formula  symmetry  case  functional  remark  result  expt.
Li2NbBiO6  R3, rhombohedral  -  r2SCAN  -  theoretical band gap 1.90 eV  -
ZrNbB4  P6/mmm  -  PBEsol  -  volume 9.6 Å³/atom  -
cubic perovskite BaTiO3  -  applied [110]–[001] shear of +2.25%  GW (G0W0 from PBE)  -  theoretical smallest direct gap 3.044 eV  unstrained BaTiO3 (Pm-3m): band gap = 3.41 eV (thermal gap from high-temperature equilibrium conductivity (above 600 C), conductivity minimum vs PO2)
AlAg  C2/m, monoclinic  (100) plane strained biaxially by +1%  r2SCAN  -  density of states within about 0.2 eV of the Fermi level 0.347 states/eV per atom; mean Fermi velocity 9.763 10⁵ m/s  -
ordered Nb0.5Ta0.5Al3  C2/m, monoclinic  (001) plane strained biaxially by -2%  PBE  -  longest distance from Al to its first shell of neighbours 2.912 Å; strain normal to the (001) plane 1.190 %  -
GeSi2O6  C2, monoclinic  -  LDA  -  theoretical band gap 4.40 eV  -
GaBNP  P-6m2, hexagonal  +2.4% uniaxial strain parallel to [11-20]  PBEsol+D3  -  volume 14.9 Å³/atom  -
W2MoSi6  C222, orthorhombic  +2.4% (100) biaxial strain, out-of-plane dimension fixed  HSE06  -  theoretical smallest direct gap 0.979 eV  -
ZrIr4Ag  F-43m, cubic  -  LDA  -  formation energy -0.21 eV/atom  -
ordered Cd0.75Zn0.25Te  P3m1, trigonal  -  PBE  -  mean electron effective mass 0.06 m_e  -
SrInGe  Pnma, orthorhombic  +1% uniaxial strain parallel to [100]  PBEsol  -  volume 26.3 Å³/atom  -
ScInN2  C2/m  -0.75% biaxial strain in the (001) plane  PET-MAD-S 1.6 (machine-learned potential)  -  lowest optical phonon at the zone centre (negative if imaginary) 135.5 cm⁻¹  -
AlNO4  P3_221, trigonal  -  PBE0@PBE  -  theoretical smallest direct gap 8.707 eV  -
MnCo3  Pm-3m, cubic  -  r2SCAN  doubtful  density of states within about 0.2 eV of the Fermi level 1.855 states/eV per atom; mean Fermi velocity 2.267 10⁵ m/s  -
CoNi3Si8  Cmmm, orthorhombic  +2% uniaxial strain parallel to [001]  PBE  -  longest distance from Si to its first shell of neighbours 2.712 Å; mean transverse strain -0.579 %  -
GeSiO4  P21  +2% biaxial strain in the (001) plane  HSE06@PBE  -  theoretical smallest direct gap 6.238 eV  -
wurtzite ZnTe  P63mc  -  PBEsol  -  density 5.722 g/cm³; mean distance to the nearest neighbour 2.629 Å; lattice constant a 4.285 Å; lattice constant c 7.045 Å; mean distance from the Zn site to its 4 nearest neighbours 2.630 Å  a = 4.27, c = 6.99 Å (diffraction); ZnTe (sphalerite type, F-43m): density = 5.641 g/cm³ (298 K, X-ray diffraction)
6H-ZnS  P6_3mc, hexagonal  (0001) plane strained biaxially by -3%  GLLB-SC  -  mean electron effective mass 0.20 m_e  unstrained ZnS (F-43m): electron mass = 0.2 m_e (infrared cyclotron resonance in pulsed fields)
B2 AlRh  -  -  BLYP  -  bulk modulus 167 GPa  -
ordered Mg0.5Cd0.5Se  R3m, rhombohedral  (10-10) plane strained biaxially by +1%  PBE  doubtful  static dielectric constant 9.2  -
W3GeSi5  Cm, monoclinic  applied [001]–[010] shear of +4.5%  optB88-vdW  -  theoretical band gap 0.00 eV  -
ordered In0.5Al0.5Sb  Cm, monoclinic  (010) plane strained biaxially by -0.75%  optB88-vdW  -  mean electron effective mass 0.05 m_e  -
ZrP2  Pnma, orthorhombic  -1% uniaxial strain parallel to [010]  PBEsol  -  energy relative to the unstrained cell 1.000 meV/atom; uniaxial stress, positive in tension -1.962 GPa  -
ordered AlSe0.5S0.5  R3m, rhombohedral  at p = 1.5 GPa  PBE+D3(BJ)  -  hole mass (harmonic mean over directions) 0.447 m_e  -